First-principles data

r²SCAN+D4 predicts that CdNSe3 (R-3, no. 148) has an electronic DOS in a window of about ±0.2 eV centered on the Fermi energy of 0.172 states/eV per atom.
HSE06 predicts that Hf5Pt3 (P-4m2, no. 115) has an atomic volume of 18.7 Å3/atom.
r2SCAN gives zinc-blende MgSe (F-43m) (+1.5% biaxial strain in the (111) plane) a calculated lowest direct band-gap energy E_dir of 3.140 eV. As measured, unstrained MgSe (zinc blende, F-43m) has a band gap of 4.05 eV (300 K).
r2SCAN gives InGaZnO4 (R3m) (at 10 GPa) a unit-cell edge length a of 3.258 Å, a c of 25.32 Å, a D_calc of 6.720 g/cc, an average nearest-neighbor distance ⟨dNN⟩ of 1.948 Å, a distance from oxygen to the closest atom in its first coordination shell of 1.881 Å and a first-shell O bond distance (max.) of 2.160 Å. As measured, InGaZnO4 (R-3m) has a density of 6.1 g/cm³ (single crystal, epitaxial film, X-ray reflectivity).
HSE06 predicts that As2W (P6_422, no. 181) has an electronic DOS in a window of about ±0.2 eV centered on the Fermi energy of 0.383 states/eV per atom.
r2SCAN gives Br6CdRb2Sn (R3, no. 146) a directional harmonic mean hole mass ⟨1/mh*⟩⁻¹ of 0.683 m0.
PBEsol gives MoN3Y (Ama2, no. 40) (+1.5% biaxial strain in the (010) plane, other dimensions held) (remark: without LO-TO splitting) a highest phonon wavenumber at q = 0 (without LO–TO splitting) of 903 cm-1.
r2SCAN predicts that O2Sn (C2/m, no. 12) has a calculated lowest direct band-gap energy E_dir of 2.495 eV. In experiments on O2Sn (P42/mnm), the band gap is 3.6 eV (300 K, optical).
revPBE0 predicts that CdMgSTe (Pmm2, no. 25) (-1.5% biaxial strain in the (001) plane) has a calculated lowest direct band-gap energy E_dir of 2.635 eV.
HSE06 gives Li2SrPbBi2 (P-3m1) a D_calc of 7.190 g/cc, an average nearest-neighbor distance ⟨dNN⟩ of 3.064 Å, a unit-cell edge length a of 4.945 Å, a c of 7.924 Å and a Bi-site bond length averaged over the 10 nearest neighbours of 3.287 Å.
MACE-MPA-0 (machine-learned potential) predicts that Ti2VPt (P4/mmm) has an elastic stiffness constant C44 of 58.97 GPa, a ν_VRH of 0.332, an aggregate compressional wave velocity VP of 4.901 km/s, a transverse sound velocity vt of the polycrystalline aggregate of 2.457 km/s and an elastic Debye temperature θD of 329.6 K.
SOGGA predicts that NiPt5Cu4Ga2 (C2/m) (at 12 GPa) has an atomic volume of 12.5 Å3/atom.
r2SCAN gives Al2Co3Si (P4/mmm, no. 123) a D_calc of 6.494 g/cc, an average nearest-neighbor distance ⟨dNN⟩ of 2.399 Å, a unit-cell edge length a of 2.795 Å, a c of 8.476 Å and a Si-site bond length averaged over the 8 nearest neighbours of 2.364 Å.
PET-OMAD-S (machine-learned potential) predicts that As2CdSn (P-4m2, no. 115) has a B0 of 53 GPa.
MS1 predicts that AlAu5 (P4/mmm, no. 123) has an atomic volume of 16.6 Å3/atom.
r2SCAN gives In2Li2STe3 (C2, no. 5) an E_form of -0.86 eV per atom.